Q: What does PBEsol give for GaZn2Pd4Mg in P4/mmm?
A: The K_0 is 147 GPa.

Q: What does PBEsol give for cubic perovskite strontium metasilicate?
A: The calculated energy gap is 3.0 eV.

Task: estimate the PET-OMAD-S (machine-learned potential) result for SrMg2Bi2 in P-3m1.
Answer: atomic volume 31 Å^3/atom

Q: What does r²SCAN give for Mo2LaGe2C in P4/mmm?
A: The N(E) within ~0.2 eV of E_F is 0.476 states/eV per atom.

Task: estimate the r²SCAN result for Sc2SiO5 in Cmc21.
Answer: calculated direct band gap 4.635 eV

Q: What does PBEsol give for 4H-zinc sulphide (under 5 GPa)?
A: The atomic volume is 18 Å^3/atom.
As measured, ZnS (4-layer polytype, P63mc) at ambient pressure has a volume of 19.81 Å³/atom (diffraction).

Q: What does r²SCAN give for SrN3F in P2_1/m?
A: The ρ is 3.423 g/cm3, the mean nearest-neighbour (NN) spacing is 1.679 angstrom, the a is 5.572 angstrom, the unit-cell parameter b is 3.910 angstrom, the c-axis length is 6.724 angstrom and the interaxial angle β in the conventional cell is 100.1 °.

Q: What does MS2 give for Al2NP in Pmn2_1 (under 6 GPa)?
A: The atomic volume is 14 Å^3/atom.

Q: What does PET-MAD-S 1.6+D3(BJ) (machine-learned potential) give for Al2BP2As in P3m1?
A: The atomic volume is 18 Å^3/atom.

Task: estimate the r2SCAN+rVV10 result for Zn2MgSe2Te in Imm2.
Answer: E_form -0.9 eV atom⁻¹

Q: What does r2SCANh give for VSrF6 in R-3m (biaxial ε_∥ = +1%, (11-20) plane)?
A: The largest atomic spin magnetic moment is 0.834 μB, the strain energy is -1.004 meV per atom and the avg. in-plane stress (+ = tension) is 0.285 GPa.

Q: What does HSE06 give for ZnAl2GeO6 in R3?
A: The calculated direct band gap is 5.660 eV.